DFT results

| compound | space group | functional | volume per atom [Å³ per atom] | expt. |
|---|---|---|---|---|
| HgTi3N2 | P6_3/mmc, hexagonal | DFT (r2SCAN) | 12.6 | - |
| Ca5Ni3 | I4/mcm | DFT (r2SCAN) | 24.6 | - |
| LaCu4Ga | Cmmm, orthorhombic | DFT (r2SCAN) | 16.1 | - |
| fcc Pd | - | DFT (r2SCAN) | 15.0 | volume = 14.71 Å³/atom (diffraction) |
| Cs2GeSe3 | C2/m, monoclinic | r²SCAN+rVV10 | 37.0 | - |
| Fe8Co2Ga | C2/m, monoclinic | DFT (r2SCAN) | 11.8 | - |
| Ho6CoBi2 | P-62m | DFT (r2SCAN) | 27.1 | - |
| hexagonal Mn5Si3 | P6_3/mcm, hexagonal | DFT (r2SCAN) | 12.6 | volume = 12.38 Å³/atom (diffraction) |
| NaBiO2 | C2/c, monoclinic | DFT (r2SCAN) | 15.5 | volume = 15.60 Å³/atom (diffraction) |
| CsAlS2 | C2/c | DFT (r2SCAN) | 31.3 | - |
| TaNb2O6 | P4_2/mnm, tetragonal | DFT (r2SCAN) | 11.9 | - |
| Cs2VP4O13 | I4mm, tetragonal | r²SCAN+U | 17.5 | - |
| ordered Hf0.75Ti0.25N | R-3m, rhombohedral | DFT (PBEsol) | 10.9 | - |
| BaRh12Si6 | R-3m | DFT (r2SCAN) | 15.4 | - |
| cristobalite-type BAsO4 | - | DFT (r2SCAN) | 11.4 | volume = 11.26 Å³/atom (diffraction) |
| ZnMnCr4S8 | F-43m | DFT (r2SCAN) | 18.1 | - |
| RbZr5Te8 | C2/m, monoclinic | r²SCAN+rVV10 | 29.7 | - |
| Rb2Ba2O3 | R-3m | DFT (r2SCAN) | 24.5 | - |
| orthorhombic TbVO3 | - | r²SCAN+U | 11.3 | - |
| Sr2MnZrO6 | Fm-3m | r²SCANh | 12.3 | - |
| Ba2AgInP2F2 | P-4m2, tetragonal | hybrid DFT (HSE06) | 22.1 | - |
| Cu3AlS4 | I-42m, tetragonal | DFT (r2SCAN) | 17.9 | - |
| Ba3V2O8 | R-3m | DFT (r2SCAN) | 15.9 | volume = 15.88 Å³/atom (diffraction) |
| Ca5Ga2N4 | Cmce, orthorhombic | DFT (r2SCAN) | 17.4 | - |